Simulation summary

Within rev-vdW-DF2, SnPb3O4 (space group I4mm) (+2.4% isotropic strain within the (001) plane) is found to have a strain normal to the (001) plane of -3.506 %. Within r2SCAN+rVV10, TaGe2Sb (space group R3m) (+2% isotropic strain within the (0001) plane) is found to have a calculated band gap of 0.00 eV. Within GGA-PBEsol, ordered Ga0.25Al0.75P (space group Cm) is found to have a mean distance from the P site to its 4 nearest neighbours of 2.366 Å. Within GGA-PBE, MnCoAl2 (space group P4/mmm) is found to have a magnetic moment of 0.38 μB per atom. Within GGA-PBEsol, InN (space group F-43m) (at 3 GPa) is found to have a volume of 15.2 Å³ per atom. When InN (P63mc) at ambient pressure is measured, the volume is 15.39 Å³/atom (diffraction). Within WC, Y2AuP3 (space group P-6m2) (remark: doubtful) is found to have a density of states within about 0.2 eV of the Fermi level of 0.408 states/eV per atom. Within GGA-PBEsol, AgZn2InSe4 (space group I-42m) is found to have a volume of 24.7 Å³ per atom. yttrium oxytelluride (space group I4/mmm) (+1% isotropic strain within the (001) plane) was studied in r²SCAN, where its volume equals 19.4 Å³ per atom. Ga2NAs (space group P3m1) was studied in GGA-PBEsol (remark: doubtful: it includes the strain energy of another functional's geometry), where its formation energy equals -0.12 eV per atom. Within Stillinger-Weber (force field), ordered CdS0.5Se0.5 (space group P3m1) (P3m1 ordering, 50% unlike pairs) is found to have a volume of 26.2 Å³ per atom. Within SCAN, YScBN3 (space group Imm2) (remark: doubtful) is found to have a hole mass (harmonic mean over directions) of 1.211 m_e. W3MoS4Se4 (space group Cm) (+0.8% biaxial strain in the (100) plane) was studied in PBE+D3(BJ), where its lattice constant a equals 25.54 Å, its lattice constant b equals 3.242 Å, its lattice constant c equals 5.602 Å, its density equals 7.977 g/cm³, its mean distance to the nearest neighbour equals 2.450 Å and its shortest distance from S to its first shell of neighbours equals 2.401 Å. Within GGA-PBEsol, Ti3C2Ge MAX phase (-3% strain applied along the [1-100] axis) is found to have a density of states within about 0.4 eV of the Fermi level of 0.310 states/eV per atom, an energy relative to the unstrained cell of 12.70 meV/atom and a uniaxial stress, positive in tension of -10.71 GPa. Within HSE06@PBE, ordered GeS0.5Se0.5 (space group P2_1/m) (remark: doubtful: the step to a band edge, which was taken from another method's bands, may not hold here) is found to have a calculated smallest direct gap of 1.602 eV. When GeS0.5Se0.5 (alloy, Pnma) is measured, the smallest direct gap is 1.38 eV (polarised absorption and photoreflectance). Within r²SCAN, ordered Sn0.375Si0.625 (space group Pm) (cell parameters taken from Ge3Si5) (remark: doubtful: the gap is so narrow that the bands may be crossed or inverted) is found to have a calculated band gap of 0.09 eV. Within PBE+SOC, hafnium disilicide (space group Immm) is found to have a calculated band gap of 0.00 eV. Measurements on HfSi2 (Cmcm) find a band gap of 0 eV (metallic, no gap).